First-principles data

magnesium copper hafnium telluride (MgCu2HfTe4) [I-42m], under biaxial strain of -1% in the (001) plane
functional: DFT (PBEsol)
strain energy: 0.902 meV/atom
⟨σ∥⟩ (tension positive): -0.500 GPa

YCuOSe [P4/nmm]
functional: N12
Debye temperature derived from elastic moduli: 342.2 K

alpha-Ti [P63/mmc], -2.4% uniaxial strain along [1-100]
functional: GFN1-xTB (tight binding)
strain energy: 5.058 meV/atom
tension-positive uniaxial stress: -4.158 GPa

PtNi3Al4 [Cmmm]
functional: SevenNet-l3i5 (machine-learned potential)
remark: doubtful: it relaxed to a cell whose proportions differ from the given one's by over 8%
frequency of the lowest Γ-point optical mode (negative values denote imaginary frequencies): 72.28 1/cm

magnesium cadmium mercury selenide (MgCd2HgSe4) [P3m1]
functional: DFT (PBEsol)
stiffness matrix element C33: 77.84 GPa
stiffness matrix element C44: 12.56 GPa
VRH Poisson's ratio: 0.369
longitudinal wave velocity of the polycrystalline aggregate: 3.493 km/s
isotropic aggregate VS: 1.593 km/s
Debye temperature derived from elastic moduli: 176.4 K

intermetallic TiZrSn2Bi2 [P4mm]
functional: r²SCAN+D3(BJ)-ATM
near-Fermi-level density of states (DOS, window half-width ≈ 0.2 eV): 0.485 states/eV per atom

intermetallic HfZr3Ga4 [Cm]
functional: r2SCAN meta-GGA
average distance from the Ga site to its 2 nearest neighbors: 2.520 Å

intermetallic LaPd2Sn [R-3m]
functional: DFT (PBEsol)
Debye temperature derived from elastic moduli: 224.2 K

yttrium zirconium palladium antimonide (YZrPd2Sb2) [P-3m1]
functional: MACE-MPA-0 (machine-learned potential)
Voigt–Reuss–Hill shear modulus: 35.69 GPa
E_Hill: 95.57 GPa
stiffness matrix element C11: 185.7 GPa
stiffness matrix element C12: 92.22 GPa
stiffness matrix element C13: 76.09 GPa
stiffness matrix element C33: 96.26 GPa

intermetallic HfAu4Zn3 [P4/mmm]
functional: DFT (PBEsol)
frequency of the lowest Γ-point optical mode (negative values denote imaginary frequencies): 38.70 1/cm

Tl2ZnF4 [I4/mmm]
functional: B3PW91
calculated minimum direct energy gap: 5.234 eV

intermetallic TaPt3 [P4/mmm]
functional: HSE06 hybrid DFT
Debye temperature derived from elastic moduli: 288.0 K

barium nickel silicide (Ba2NiSi3) [Pmm2]
functional: HSE06 hybrid DFT
ΔHf: -0.44 eV per atom

intermetallic Lu3Ag2Al [P-3m1]
functional: LAK
near-Fermi-level density of states (DOS, window half-width ≈ 0.2 eV): 0.577 states/eV per atom

intermetallic NiAu [P4/nmm]
functional: PBEsol+SOC
near-Fermi-level density of states (DOS, window half-width ≈ 0.2 eV): 1.078 states/eV per atom
largest atomic spin magnetic moment: 0.483 μ_B
maximum absolute local orbital moment: 0.050 μ_B

strontium calcium telluride (SrCa2Te3) [P-3m1]
functional: GAM
ΔHf: -1.28 eV per atom

intermetallic CaTiCu2 [P4/mmm]
functional: r2SCAN meta-GGA
ΔHf: -0.01 eV per atom

intermetallic WRuAl [I4mm]
functional: r2SCAN meta-GGA
near-Fermi-level density of states (DOS, window half-width ≈ 0.2 eV): 0.442 states/eV per atom
⟨vF⟩: 4.943 10⁵ m/s
Drude plasma energy ħω_p averaged over directions: 4.773 eV
Drude ħω_p (ab-plane component): 4.639 eV
intraband plasma frequency ωp (E ∥ c): 5.029 eV
orientationally averaged ρλ figure of merit: 12.13 10⁻¹⁶ Ω m²

platinum palladium silicide (PtPd2Si4) [R-3m], pressurized to 3 GPa
functional: r2SCAN meta-GGA
near-Fermi-level density of states (DOS, window half-width ≈ 0.2 eV): 0.316 states/eV per atom

Ba4N2FBr [R-3m]
functional: r2SCAN meta-GGA
remark: without LO-TO splitting
maximum zone-center phonon frequency (no LO-TO splitting): 420 1/cm

rubidium lithium mercury selenide (RbLiHgSe2) [I-4m2]
functional: DFT (PBEsol)
ΔHf: -0.89 eV per atom

CsTlAg2Br3Cl [P1]
functional: r²SCAN+SOC
electron effective mass m*: 1.48 m_0

tantalum sulfide (TaS2) [R-3m], uniaxial [1-100] strain of -2.4%
functional: DFT-LDA
volume per atom: 18.2 A^3/atom
experiment: unstrained TaS2 (Fmm2): volume = 35.06 Å³/atom (diffraction)

P2SSe2 [R-3m], on the lattice of As2SSe2
functional: N12
calculated electronic band gap: 0.00 eV